DFT results

| crystal | symmetry | system | functional | remark | result | lab value |
|---|---|---|---|---|---|---|
| TaNbPd12Zn2 | I4/mmm | - | SOGGA | - | volume per atom 14 Å^3/atom | - |
| HfSn2S3Se3 | - | Pb-for-Sn substitution (next to 4 S and 2 Se) in a sheet, Pb doping level: 25% | HSE | - | calculated widest gap in the density of states around E_F 0.867 eV; calculated energy gap between occupied and unoccupied states 0.867 eV | - |
| NiWO4 | #13 | Hf-for-W substitution, site fraction 1/4 | r2SCAN+rVV10 | not the ground state | net spin magnetic moment per cell 6 Bohr magnetons; highest spin magnetic moment among all atomic sites 1.504 Bohr magnetons | - |
| Mg12In3Ga | #123 | neutral antisite In on the Mg sublattice (site 5 of 5), relative to the pure elements, supercell of 32 atoms | HSE | doubtful: it includes the strain energy of another functional's geometry | formation energy E_f -0.1 eV | - |
| Ca2GaAl2 | #12 | (010) surface plane, t_film = 8.9 Å | HSE | - | mean density of states in a window of roughly ±0.2 eV centred on E_F 0.457 states/eV per atom | - |
| Zr3PdPt3As4 | Cm | - | HSE | - | volume per atom 20 Å^3/atom | - |
| YCuAl | #157 | Pb-for-Al substitution, site fraction 1/9 | r²SCAN | - | mean density of states in a window of roughly ±0.4 eV centred on E_F 0.501 states/eV per atom | - |
| monoclinic wolframite ScNbO4 | - | In-for-Sc substitution, site fraction 1/4 | optPBE-vdW | - | calculated widest gap in the density of states around E_F 3.559 eV; calculated energy gap between occupied and unoccupied states 3.559 eV | undoped ScNbO4 (monoclinic wolframite-type, P2/c): band gap = 4.8 eV (powder, UV-vis diffuse reflectance) |
| Pd3Au2Al | #65 | (010) surface plane, t_film = 6.2 Å | LDA | - | mean density of states in a window of roughly ±0.2 eV centred on E_F 0.323 states/eV per atom | - |
| Ba2Sc2Cu2Te3Se3 | Cm | - | GGA-PBEsol | - | ΔH_mix relative to BaScCuTe3 (Cmcm) and BaScCuSe3 (Cmcm) 23.79 meV/atom | - |
| Ta2NbMo13 | #123 | - | r²SCAN | - | Voigt–Reuss–Hill shear modulus 119.6 GPa; VRH Young's modulus 310.9 GPa; ΔH_mix relative to Nb3Mo13 (Pm-3m) and Ta3Mo13 (Pm-3m) -0.183 meV/atom; ν (Hill average) 0.300; v_L (polycrystal) 6.156 km/s; S-wave velocity of the polycrystalline material 3.289 km/s | - |
| Zr2Pd2InSb | #122 | Co-for-Pd substitution, site fraction 1/8 | BEEF-vdW | doubtful: it includes the strain energy of another functional's geometry | energy of substitution 0.7 eV | - |